Calculated properties

formula  space group  case  measured  functional  result
O12 Sc6 Te1  R3̄  temperature: 300  -  Boltzmann equation in PET-MAD, on a structure that the potential relaxed and DFT didn't  direction-averaged lattice thermal conductivity at 300 K from the phonon BTE with a machine-learning interatomic potential 2.85 W/(m·K); phonon thermal conductivity in the direction of highest conductivity at 300 K from Boltzmann transport calculations with an ML potential 3.27 W/(m·K); κL along the lowest-κ direction at 300 K (MLIP, BTE) 2.63 W/(m·K); ratio of κL along the most conductive direction to that along the least conductive at 300 K (Boltzmann transport, ML interatomic potential) 1.24; κL,avg (300 K, isotopically pure, BTE, MLIP) 2.85 W/(m·K); mean frequency-normalised phonon linewidth at 300 K from MLIP-based Boltzmann transport 3.02 %
La2 O5 Sr3  I4/mmm  -  -  r²SCAN  average volume per atom 17.1 Å^3/atom
F3 Rh1 Sn3  R3̄c  -  -  r²SCAN+rVV10  ¹¹⁹Sn quadrupole splitting 5.44 mm/s
Ga1 Si1 Te1  R3̄m  -  -  optB86b-vdW  average volume per atom 26.8 Å^3/atom
Sc2ThO4  Cmcm  -  -  r²SCAN  net magnetization 0.00 μB per atom
Mo2Te3Se  Pm  -  -  HSE06  calculated minimum direct band gap 1.48 eV; calculated band gap with SOC 1.19 eV
rock-salt InTe  -  spin-orbit: if heavy  superconducting temperature = 2.2 K (B1), electron–phonon coupling constant = 0.63 (cubic rocksalt, by McMillan's formula, specific heat with McMillan formula)  Eliashberg theory (on r²SCAN's linear response, with PBEsol's spin-orbit correction)  superconducting transition temperature from isotropic Eliashberg theory 3.5 K; superconducting transition temperature from anisotropic Eliashberg theory in r2SCAN, including any correction for spin-orbit coupling 3.6 K; electron-phonon coupling constant λ 0.81; logarithmic average phonon frequency ω_log in r2SCAN, including any spin-orbit correction 8.2 meV; Sommerfeld constant from r2SCAN with any spin-orbit coupling correction included 3.77 mJ/(mol K²); clean-limit London penetration depth (r2SCAN, with any spin-orbit correction) 40 nm
PbSn3O8  P2  -  -  r²SCAN+rVV10  compression modulus 185 GPa
Y11Fe12C18  I-43m  -  -  r²SCAN  E_f -0.29 eV/atom
stannite-type Cu₂HgGeS₄  -  -  -  r²SCAN's bands fitted to HSE06's (with spin-orbit coupling)  HSE06 band gap of the underlying bands, including spin–orbit coupling 1.09 eV
Fe3Rh  Fm-3m  start: r²SCAN  -  G₀W₀@r²SCAN  excited-electron lifetime at 2 eV from one-shot GW 5.7 fs; inelastic mean free path of electrons at 2 eV from one-shot GW 1.8 nm; τh at 2 eV (G₀W₀) 6.6 fs; hole λ_inel (2 eV, G₀W₀) 1.4 nm; inelastic mean free path of electrons at 5 eV from one-shot GW 1.1 nm; G₀W₀ majority-to-minority electron IMFP ratio λ↑/λ↓ at 2 eV 16.0
B1 Be1 Mg1 N1 (011̄3) surface  P3̄m1  -  -  r²SCAN  specific surface energy 1.66 J/m^2